{"formula": "Al₂HfTi₂", "case": "(100) slab, film thickness ~7 Å, plane indexed on the ordered lattice, Mg replacing the outermost Al atoms", "xc": "r²SCAN", "remark": "doubtful", "electronic DOS in a window of about ±0.2 eV centered on the Fermi energy [states/eV per atom]": 0.926}
{"formula": "CGe₂Si₇", "sg": "R3m", "xc": "SCAN+rVV10", "electronic DOS in a window of about ±0.2 eV centered on the Fermi energy [states/eV per atom]": 0.044}
{"formula": "Pb2CdSnTe4", "sg": "R3m", "case": "neutral Pb-on-Te antisite (next to 3 Pb and 3 Sn), 32-atom cell", "xc": "GGA-PBEsol", "theoretical HOMO-LUMO energy gap ΔE_HL [eV]": 0.000}
{"formula": "Ba₂F₄O₃W", "sg": "Cc", "xc": "r2SCAN+D3(BJ)-ATM", "theoretical max. energy gap near E_F [eV]": 4.251, "theoretical HOMO-LUMO energy gap ΔE_HL [eV]": 4.251}
{"formula": "CdHgSSe", "sg": "Cm", "case": "substitutional Bi on the S site (Bi(S)) (site 1 of 4), 1 out of 8", "xc": "r2SCAN+D3(BJ)-ATM", "remark": "doubtful", "total spin moment per cell [Bohr magnetons]": 0.222, "largest single-site spin moment (m_max) [Bohr magnetons]": 0.060}
{"formula": "Ba₂Ge₆Sr", "sg": "Immm", "case": "(100)-oriented surface, 4.7 Å thick layer", "xc": "GGA-PBEsol", "EA [eV]": 2.50}
{"formula": "TiGe3O8", "sg": "Pmmm", "case": "Sb substituting for Ge (site 2 of 3), 1 in 9", "xc": "r²SCAN", "a-axis lattice constant [Å]": 2.905, "b lattice parameter [Å]": 6.363, "length of lattice vector c [Å]": 6.379, "doped-site bond distance d_avg, averaged over the 6 nearest neighbours [Å]": 1.970, "relative variation of the volume per atom [%]": 2.276}
{"formula": "wurtzite CdO", "sg": "P6₃mc", "xc": "r²SCAN", "enthalpy of formation [eV per atom]": -1.18, "experiment": "CdO (Fm-3m): formation enthalpy = -258.4 kJ/mol, or -1.339 eV/atom (298 K, Kubaschewski thermochemical tables)"}
{"formula": "As₂Se₃", "sg": "C2/m", "case": "substitutional Na on the As site (Na(As)) (6-fold site), 1 out of 12", "xc": "r2SCAN+rVV10", "energy of substitution [eV]": -0.65}
{"formula": "SSeZr", "sg": "P2/m", "case": "2D sheet, 1-layer", "xc": "HISS", "theoretical minimum direct band gap [eV]": 1.760, "hole eff. mass (directional harmonic avg.) [m_0]": 0.224}
{"formula": "D0c AlPt₃", "case": "substitutional Ni on the Al site (Ni(Al)), Ni doping level: 12.5%", "xc": "AM05", "electronic DOS in a window of about ±0.4 eV centered on the Fermi energy [states/eV per atom]": 0.814}
{"formula": "Ir₃Si₅Y₂", "sg": "C2/c", "case": "substitutional Ga on the Si site (Ga(Si)) (site 3 of 3), 1 out of 20", "xc": "GGA-PBEsol", "energy of substitution [eV]": 0.68}